PBEsol+U run on Li3SbNi2O6 (C2/c), under biaxial strain of +1.5% in the (100) plane finished: magnetic moment per atom = 0.33 μB/atom
HSE06 run on Hg3ZnCdSeTe4 (Cm), +2.4% biaxial strain in the (010) plane finished: calculated band gap = 0.16 eV
LDA run on α-CsPbI3 (Pm-3m), at 0.5 GPa (remark: without LO-TO splitting) finished: highest optical phonon frequency at Γ = 111 cm⁻¹
r2SCAN run on Sr2CaHf2O7 (I4mm) finished: calculated band gap = 4.14 eV
PBEsol+D3 run on 2H-tin disulfide (P-3m1), uniaxial [1-100] strain of -3.6% finished: calculated direct band gap = 1.824 eV; vs experimental value: unstrained SnS2 (CdI2 type (C6), P-3m1): smallest direct gap 2.88 eV (direct transition, optical absorption)
PBEsol run on alpha-zirconium monosilicide finished: average volume per atom = 17.3 Å³/atom; vs experimental value: volume 17.41 Å³/atom (diffraction)
r2SCAN run on Sr2ZrNbO6 (P4/mmm) finished: D(E) averaged from about 0.2 eV below to about 0.2 eV above EF = 0.239 states/eV per atom
PET-MAD-S 1.6 (machine-learned potential) run on CuGaW2O8 (P2), uniaxial [001] strain of -3.6% finished: average volume per atom = 10.6 Å³/atom
r2SCAN run on WSiC2 (P63mc), under biaxial strain of -1% in the (0001) plane finished: D(E) averaged from about 0.2 eV below to about 0.2 eV above EF = 0.354 states/eV per atom
r2SCAN run on TiTaO4 (P-421m), under biaxial strain of -0.75% in the (001) plane finished: magnetic moment per atom = 0.17 μB/atom
LDA run on MnBi (manganese bismuth) (P63/mmc), P = 1.5 GPa finished: magnetic moment per atom = 1.45 μB/atom; vs experimental value: MnBi (P63/mmc) at ambient pressure: saturation moment per atom 1.98 μB (0 K)
PET-OMat-S (machine-learned potential) run on LaCeH6 (R-3m), under biaxial strain of -2.4% in the (11-20) plane finished: total energy per atom referenced to zero strain = 5.794 meV atom⁻¹, average of the two in-plane principal stresses (tension taken as positive) = -3.865 GPa
BLYP run on hcp tin (P63/mmc), P = 3 GPa finished: average volume per atom = 29.4 Å³/atom; vs experimental value: Sn (I41/amd) at ambient pressure: volume 27.06 Å³/atom (298 K, diffraction)
PBEsol run on ordered In0.5Ga0.5Te, ultrathin sheet finished: lowest zone-center optical phonon frequency (negative if imaginary) = 36.91 cm⁻¹
LDA run on MgZn2O3 (Cm), under biaxial strain of -0.75% in the (001) plane finished: average volume per atom = 11.3 Å³/atom
PBE+D3(BJ) run on YOBiS2 (P4/nmm) finished: average volume per atom = 21.0 Å³/atom